Computed values

cubic Nb₂SrBaO₆ (Fm3̄m), neutral Nb vacancy defect (Vac_Nb), 30-atom simulation cell, with respect to the elemental phases; DFT-PBE (remark: doubtful: it includes the strain energy of another functional's geometry); formation energy: 2.94 eV
monoclinic Al₂InSc₂N₅ (Cm); PET-OMAD-S+D3(BJ) (machine-learned potential); volume: 10.1 Å3/atom
trigonal Si₃GeSn₂ (P3m1), (112̄0) face, 4.1 Å slab, dangling bonds saturated with H; DFT-PBEsol; distance between the slab's top and bottom atomic planes, not counting H: 2.183 angstrom; minimum pair distance r_min (H atoms omitted): 2.340 angstrom
trigonal AlGa₃In₂N₆ (P3m1), neutral N vacancy defect (Vac_N) (site 3 of 6), 48-atom supercell; r2SCAN+rVV10 (remark: doubtful); total spin moment m_s of the cell: 0.250 μB; maximum site-projected spin moment: 0.010 μB
cubic ReSTe (F4̄3m), (001) face, 15.0 Å thick film; DFT-PBE; electron work function: 4.67 eV
Al5P4As (R3m), neutral Al vacancy (site 2 of 5), 70-atom cell, from the pure elements; r2SCAN+rVV10 (remark: doubtful: it includes the strain energy of another functional's geometry); formation energy: 4.84 eV
trigonal Ga₅InAs₂Sb₄ (P3m1), neutral Sb vacancy defect (Vac_Sb) (site 4 of 4), 36-atom supercell; DFT (r2SCAN); mean outward relaxation of the nearest neighbours around the defect: -0.324 angstrom; largest displacement magnitude among host-lattice atoms: 0.516 angstrom
monoclinic Pd₃Ni₂Co₂Fe (Pm); DFT-PBEsol; mean separation ⟨d⟩ between nickel and its 12 closest neighbors: 2.587 angstrom; mean separation ⟨d⟩ between palladium and its 12 closest neighbors: 2.608 angstrom
AlAs, (110) film, about 12 Å thick; DFT-PBEsol; electron affinity χ: 4.23 eV
In2Al2AsSb3 (Pmm2), Ti substituting for In (next to 4 Sb), 12.5% Ti; DFT-PBEsol; calculated occupied-unoccupied gap: 0.000 eV
monoclinic Sb₄As₃Br₃ (C2/m), two-dimensional crystal, 2L; DFT (LDA); electron work function: 5.11 eV
monoclinic Sb₂SeSTe (P2/m), two-dimensional crystal, 2L; PBE+D3(BJ); electron affinity χ: 4.72 eV
cubic AuAl₃ (Pm3̄m); DFT-PBEsol; density of states N(E) averaged over approximately E_F ± 0.4 eV: 0.412 states/eV per atom
monoclinic WTiN (Cm); PET-MAD-S 1.6 (machine-learned potential); B_0: 259 GPa
trigonal MoSeTe (P3̄m1), As substituting for Se (As_Se), site fraction 1/8; DFT (LDA) (remark: doubtful: it includes the strain energy of another functional's geometry); substitution energy E_sub: 1.19 eV
CuIn2 (C2/m), (010) surface, 8.9 Å film; DFT (LDA) (remark: doubtful: it includes the strain energy of another functional's geometry); surface energy per unit area: 0.61 J/m²
Mg2Ni (I4/mcm); DFT (LDA) (remark: doubtful); density of states N(E) averaged over approximately E_F ± 0.2 eV: 0.315 states/eV per atom
tetragonal GaInLi₂Cs₄Cl₁₂ (I4/mmm); DFT-PBEsol; ρ: 3.552 g/cm3; average nearest-neighbor distance: 2.634 angstrom; lattice constant a: 7.172 angstrom; length of lattice vector c: 21.00 angstrom; mean separation ⟨d⟩ between indium and its 6 closest neighbors: 2.528 angstrom; mean separation ⟨d⟩ between gallium and its 6 closest neighbors: 2.394 angstrom
orthorhombic Sn₂Si₄C₃Ge₃ (Pmm2), Ga substituting for Si (Ga_Si) (next to 4 Ge), site fraction 1/8; DFT (LDA); density of states N(E) averaged over approximately E_F ± 0.4 eV: 0.109 states/eV per atom
cubic VC, neutral H in an interstitial position (Hᵢ), 32-atom supercell; DFT-PBE; density of states N(E) averaged over approximately E_F ± 0.4 eV: 0.494 states/eV per atom
Al2B2P3N (P-6m2); rVV10; ρ: 2.004 g/cm3; average nearest-neighbor distance: 1.986 angstrom; lattice constant a: 3.439 angstrom; length of lattice vector c: 14.77 angstrom; mean separation ⟨d⟩ between nitrogen and its 3 closest neighbors: 1.986 angstrom; mean separation ⟨d⟩ between phosphorus and its 3 closest neighbors: 1.986 angstrom
rhombohedral YNaS₂ (R3̄m); SevenNet-l3i5 (machine-learned potential); volume: 23.0 Å3/atom [experimental value: volume = 22.49 Å³/atom (302 K, diffraction)]
rhombohedral Ag (R3̄m), (112̄0) face, 5.7 Å thick film; DFT-PBEsol; density of states N(E) averaged over approximately E_F ± 0.2 eV: 0.368 states/eV per atom
C49 HfSi₂, (001) face, 9.1 Å thick film; DFT-PBE; electron work function: 4.32 eV [experimental value: HfSi2 (Cmcm): work function = 4.51 eV (298 K)]
rhombohedral Sn₂NaAs₂ (R3̄m), Pb substituting for As (Pb_As), site fraction 1/14; DFT (r2SCAN) (remark: doubtful: it includes the strain energy of another functional's geometry); substitution energy E_sub: 1.10 eV
monoclinic In₆Te₂Se₃S (Cm), two-dimensional crystal, layer number N = 1; PBE+D3(BJ); cleaving energy: 0.30 J/m²
orthorhombic AlIn₂Y₂N₅ (Imm2); DFT-PBE; volume: 12.9 Å3/atom
α-Sn; GFN1-xTB (tight binding); frequency of the highest optical mode at Γ in the computed cell: 214.8 cm-1
orthorhombic NiFe₅ (Cmmm), (010) face, 6.0 Å thick film; MEAM (force field); surface energy per unit area: 2.33 J/m²
rhombohedral FePSe₃ (R3̄), two-dimensional crystal, layer number N = 1; PBE+D3(BJ) (remark: doubtful); average nearest-neighbor distance: 2.294 angstrom; thickness d from the bottommost to the topmost atom: 2.881 angstrom; lattice constant a: 6.092 angstrom
trigonal NbSi₂C₃ (P3m1), neutral Nb self-interstitial (Nbᵢ), 24-atom simulation cell, with respect to the elemental phases; revPBE (remark: doubtful: it includes the strain energy of another functional's geometry); formation energy: 5.10 eV
tetragonal NiO (P4₂/mmc), (101) face, 12.1 Å thick film; PBEsol+U; ionization potential: 6.14 eV [experimental value: NiO (Fm-3m): ionisation energy = 5.4 eV]